Boltzmann equation in PET-MAD, on a structure that the potential relaxed and DFT didn't run on VO(AsO4) (space group P4/n), temperature: 300 finished: average lattice thermal conductivity at 300 K from the Boltzmann transport equation with a machine-learned potential = 7.04 W/(m·K), MLIP-BTE lattice thermal conductivity κ_L in the best-conducting direction at 300 K = 9.68 W/(m·K), lowest directional lattice thermal conductivity at 300 K from the Boltzmann transport equation with a machine-learning interatomic potential = 1.77 W/(m·K), lattice thermal conductivity anisotropy ratio κ_max/κ_min at 300 K (BTE, machine-learned potential) = 5.46, mean phonon thermal conductivity κ_ph at 300 K for isotopically pure material (Boltzmann transport, machine-learned force field) = 7.06 W/(m·K), phonon ⟨Γ/ω⟩ at 300 K (MLIP, BTE) = 1.8 %
anisotropic Eliashberg theory in PBEsol run on Ta2Nb (space group Fmmm) finished: superconducting critical temperature T_c (anisotropic Migdal–Eliashberg) = 9.9 K
r2SCAN run on AgTaO3 (space group P4/mbm) finished: atomic volume = 12.2 Å3/atom; vs observed: AgTaO3 (R3c): volume 12.10 Å³/atom (diffraction)
r2SCAN run on Rb2ZrF6 (space group P-3m1) finished: total magnetic moment per atom = 0.00 Bohr magnetons per atom
r2SCAN+rVV10 run on LiPH2 (space group Fddd) finished: crystallographic density D_x = 1.21 g/cm^3, energy relative to competing phases = 14 meV atom⁻¹, cohesive energy of the solid = 2.75 eV per atom
r2SCAN+rVV10 run on MgIrSb (space group P6_3/mmc) finished: crystallographic density D_x = 10.50 g/cm^3, energy relative to competing phases = 173 meV atom⁻¹, cohesive energy of the solid = 4.32 eV per atom, electronic DOS g(E_F) = 0.331 per eV per atom
r2SCAN run on CdCrO4 (space group I4_1/amd) finished: atomic volume = 13.0 Å3/atom; vs observed: CdCrO4 (Cmcm): volume 14.29 Å³/atom (diffraction)
r2SCAN+rVV10 run on Ca5Zn3Ga3 (space group Amm2) finished: total magnetic moment per atom = 0.00 Bohr magnetons per atom
r2SCAN run on Tb2MnN3 (space group Immm) (remark: 4f moments left out) finished: total magnetic moment per atom = 0.00 Bohr magnetons per atom
r2SCAN run on K2SrMgI4Br2 (space group Cmc2_1) finished: formation energy from the elements = -1.76 eV per atom
r2SCAN run on CsRbSeO4 (space group P-3m1) finished: calculated min. direct gap = 4.78 eV
r2SCAN run on ZnGa2Te4 (space group I-42m) finished: formation energy from the elements = -0.46 eV per atom
r2SCAN run on SrV2H6 (space group P6/mmm) finished: formation energy from the elements = -0.36 eV per atom
r2SCAN with independent particles and r2SCAN's gap, at 800 nm run on NaAlO2 (space group Fd-3m), gap: own, wavelength: 800, thickness: 500 finished: refractive index n at 800 nm (below the direct band gap) = 1.60, optical birefringence at λ = 800 nm (provided ħω is below the direct bandgap) = 0.000
r2SCAN+rVV10 run on GeO2 (space group P-31m) finished: formation energy from the elements = -1.72 eV per atom; vs observed: GeO2 (phase not stated): formation enthalpy -138.7 kcal/mol, or -2.005 eV/atom (crystalline)
r2SCAN+rVV10 run on CsCd4As2I3 (space group P-4m2) finished: atomic volume = 35.5 Å3/atom